Simulation summary

| formula | space group | case | theory | remark | result | experiment |
|---|---|---|---|---|---|---|
| Fe1 H1 O4 P1 | P2$_{1}$ | - | r2SCAN+U | - | maximum local magnetic moment 3.44 μB; μ$_{0M}$ 0.00 T; lowest energy among non-FM spin configurations, referenced to FM -9 meV per magnetic atom | - |
| Fe4 Li3 Mn1 O8 | P1 | - | r2SCAN+U | - | maximum local magnetic moment 3.87 μB; μ$_{0M}$ 0.25 T; lowest energy among non-FM spin configurations, referenced to FM -199 meV per magnetic atom | - |
| half-Heusler TiCoSn | - | double counting: fixed, kelvin: 600 | PBEsol+DMFT at 600 K with a fixed double counting | - | minimum of the magnetic-ion character at the VBM and at the CBM (DMFT, 0 if gapless or if the gap is set by a wide band) 0.0 % | - |
| RbPdCrF6 | F-43m | - | r2SCAN+U | - | volume per atom 15.2 A^3/atom | - |
| LiTiP2S6 | C2 | kelvin: 600 | PBEsol+DMFT on the frontier bands at 600 K, paramagnetic | - | calculated electronic gap of the paramagnetic phase from dynamical mean-field theory applied to the frontier bands 1.0 eV; screened local moment along a single axis in paramagnetic frontier-band DMFT 1 μB; instantaneous local moment √⟨m_z²⟩ from DMFT for the frontier bands 1 μB | - |
| LiBaLaWO6 | P21 | - | HSE06 | - | calculated minimum direct band gap 4.91 eV; calculated E$_{g}$ (with SOC) 4.72 eV; mass density 7.05 g/cc; E$_{compound}$ − E$_{competing}$ phases -2 meV per atom | - |
| Ta3Re | Pm-3n | - | r2SCAN | - | magnetization M 0.00 μB per atom | - |
| Ni1 Pb1 Yb2 | Amm2 | - | r2SCAN+U | - | energy of the trivalent state relative to the divalent state 0.28 eV per ion; volumetric shrinkage −ΔV/V on valence change from 2+ to 3+ 10.1 % | - |
| K1 Pb2 | I4/mcm | - | PBE | - | volume per atom 42.3 A^3/atom | K1 Pb2 (P63/mmc): volume 34.44 Å³/atom (diffraction) |
| NaSbO2 | C2/c | - | r2SCAN+rVV10 | - | formation enthalpy -1.65 eV atom⁻¹ | - |
| Ni1 S4 V2 | C2/m | - | r2SCAN | - | volume per atom 16.1 A^3/atom | - |
| elpasolite Cs$_{2}$AgSbCl$_{6}$ | - | - | HSE06 | - | calculated electronic band gap 2.22 eV | - |
| Ba2Mn2PdSb4 | P4mm | - | r2SCAN | - | maximum local magnetic moment 4.21 μB; μ$_{0M}$ 0.00 T; magnitude of the spin polarization at the Fermi level 0.0 %; lowest energy among non-FM spin configurations, referenced to FM -234.5 meV per magnetic atom | - |
| GdAlO$_{3}$ perovskite | Pnma | - | PBE | - | shear modulus G 108 GPa; Young's modulus E 270 GPa | shear modulus 120 GPa (perovskite, isotropic aggregate value) |
| Ag2 Ba1 Mg2 | P4/nmm | - | PBE | - | magnetization M 0.00 μB per atom | - |
| Br3 La2 N1 | Ibam | - | r2SCAN | - | formation enthalpy -2.22 eV atom⁻¹ | - |
| MnCoNiGe | F-43m | - | r2SCAN | - | calculated electronic band gap 0.00 eV | - |
| Co1 Mg1 Si1 | Pnma | - | the RPA on formation and cohesion (on PBEsol's orbitals) | - | RPA atomization energy per atom 3.68 eV atom⁻¹ | - |
| Ge2 O3 | R-3 | - | r2SCAN | - | formation enthalpy -1.56 eV atom⁻¹ | - |
| Ba2 Cl2 O2 Zn1 | I4/mmm | - | r2SCAN | - | shear modulus G 28 GPa; Young's modulus E 72 GPa | - |
| K2 Pd1 Pt2 Se4 | Fmmm | - | HSE06 | - | calculated electronic band gap 1.33 eV | - |
| Os1 Re3 Sc1 Si2 | Amm2 | - | PBEsol | - | magnetization M 0.00 μB per atom | - |
| delafossite AgNiO$_{2}$ | R-3m | - | a test of r2SCAN+U's magnetic order (no splitting calculated) | - | HSE06-calculated average altermagnetic (AM) splitting of opposite-spin bands 0.000 eV | - |
| Al4 As3 Na1 Te2 | I-4m2 | - | HSEsol | - | calculated minimum direct band gap 1.78 eV; mass density 3.82 g/cc | - |
| F7 Rh1 Sr1 | P-1 | - | r2SCAN | the magnetic order is undecided | maximum local magnetic moment 0.97 μB; μ$_{0M}$ 0.17 T; lowest energy among non-FM spin configurations, referenced to FM 0.0 meV per magnetic atom | - |
| Mn2 Sb2 Sr3 Te2 | R-3m | - | r2SCAN | - | maximum local magnetic moment 4.29 μB; μ$_{0M}$ 0.00 T; lowest energy among non-FM spin configurations, referenced to FM -198 meV per magnetic atom | - |
| H-LaBO$_{3}$ | - | - | r2SCANh | - | calculated electronic band gap 5.89 eV | - |
| C1 Mg1 Mn3 | P4mm | - | r2SCAN | - | mass density 4.99 g/cc; E$_{compound}$ − E$_{competing}$ phases 6 meV per atom; cohesion energy 3.86 eV atom⁻¹; density of states at the Fermi level 0.34 per eV per atom | - |
| OsGa3 | P42/mnm | - | r2SCAN | - | magnetization M 0.00 μB per atom | - |
| CsFeO(SO4) | P21 | - | r2SCAN | - | mass density 3.28 g/cc; E$_{compound}$ − E$_{competing}$ phases 41 meV per atom; cohesion energy 4.57 eV atom⁻¹ | - |
| Cl4 Mn1 Rb2 | I4/mmm | - | r2SCAN+rVV10 | - | volume per atom 28.7 A^3/atom | volume 29.40 Å³/atom (diffraction) |
| FeOCl·H$_{2}$O | P2$_{1}$ | - | r2SCAN | - | formation enthalpy -1.19 eV atom⁻¹ | - |